First-principles data

Nb2RhCo2 [P4/mbm], (100) surface, 13.5 Å film by BEEF-vdW => electron work function 4.24 eV
RaAs2O6 [P-31m], (11-20) surface, 9.9 Å film by HSE06 => surface energy σ 0.56 J/m^2
ordered LaP0.2Sb0.8 [I4/mmm, #139], neutral vacant antimony site (VSb) (site 2 of 2), 30-atom cell by MVS => average DOS within approximately ±0.4 eV of the Fermi level 0.261 states/eV per atom
GaZn3Ba [I4mm, #107], (1 0 0) slab, 9.0 Å film by r2SCAN => surface energy σ 0.79 J/m^2
AlCsTe2 [C2/c, #15] by r2SCAN+SOC => average electron effective mass 0.70 m_0
HgPb2S3 [C2/m, #12], (1 0 0) slab, 12.0 Å film by HSE06 => computed minimum vertical band gap 1.845 eV
GaTi3 [Pmmn, #59], (1 0 0) slab, 9.2 Å film by PBEsol => computed band-gap energy 0.00 eV
SiSSe [P21/c, #14], sheet, 1 layer by HISS => ionization potential (IP) 7.29 eV
AuKRbP [Amm2, #38], sulfur atom occupying a phosphorus lattice site (SP) (6-fold site), 1 in 8 by HSE06 => computed max. energy gap near EF 1.343 eV, computed ε(lowest unoccupied) − ε(highest occupied) 0.000 eV
lead(II) iodide [P3m1, #156] by r2SCAN (remark: doubtful: it includes the strain energy of another functional's geometry) => enthalpy of formation -0.92 eV per atom [expt.: PbI2 (P-3m1): formation enthalpy = -175 kJ/mol (298 K)]
ZnIr2V [P4/mmm, #123], gallium atom occupying a zinc lattice site (Ga(Zn)), 1 in 8 by HSE06 => average DOS within approximately ±0.4 eV of the Fermi level 0.513 states/eV per atom
SnGa2Au2 [P63/mmc, #194], silicon atom occupying a gallium lattice site (SiGa), 1 in 12 by r2SCAN+SOC (remark: doubtful: it includes the strain energy of another functional's geometry) => substitutional energy 0.73 eV
Mn5MoV4 [P4/mmm, #123] by PBEsol (remark: without LO-TO splitting) => highest-frequency Γ mode without LO–TO splitting 375 1/cm
HgCd4SeTe4 [I-4, #82], arsenic atom occupying a tellurium lattice site (AsTe), 1 in 12 by LDA (remark: doubtful: it includes the strain energy of another functional's geometry) => substitutional energy 1.30 eV
Ga2B2P3Sb [P1, #1], selenium atom occupying a phosphorus lattice site (SeP) (site 2 of 6), 1 in 12 by PBEsol+D3(BJ) (remark: doubtful: it includes the strain energy of another functional's geometry) => substitutional energy 0.92 eV
PtRuP, (110) film, about 8 Å thick, with Au for the outermost Pt by HSE06 => electron work function 4.66 eV
Sn4Ni2Co [C2/m, #12], (0 0 1) slab, 15.0 Å film by r2SCAN => average nearest-neighbor distance 2.539 Å, distance between the top and bottom atomic planes of the slab 13.01 Å, minimum distance between any two atoms 2.486 Å
PdCaSeO6 [P312, #149], neutral interstitial hydrogen (H(i)), 27-atom cell by r2SCAN+D3(BJ) => total spin moment per cell 1 μB, maximum site-projected spin moment 0.588 μB
MoNb2Ti4, (001) film, about 12 Å thick ({11-20} on the underlying hexagonal axes), with Ta for the outermost Nb by LDA => average DOS within approximately ±0.2 eV of the Fermi level 1.438 states/eV per atom
MoTe2 [P-6m2], sheet, 2 layers by LDA => computed minimum vertical band gap 1.037 eV [expt.: MoTe2 (P63/mmc): smallest direct gap = 1.06 eV (roughly, as the A exciton's energy, at an unstated temperature, by spectroscopic ellipsometry, on exfoliated multilayer flakes)]
Na3Ba3SbBi2 [P31m], neutral Bi interstitial, 27-atom cell, from the pure elements by PBEsol => defect formation enthalpy ΔHf 1.49 eV
SnCuSb2 [I-42d, #122], (1 1 0) slab, 6.5 Å film by HLE17 => computed band-gap energy 0.00 eV
Hf2MgC [R-3m, #166], (11-20) slab, 6.5 Å film by r2SCAN => average DOS within approximately ±0.2 eV of the Fermi level 0.809 states/eV per atom
ScSe2 [P-1, #2], sheet, 2 layers by r2SCAN (remark: doubtful) => average electron effective mass 0.90 m_0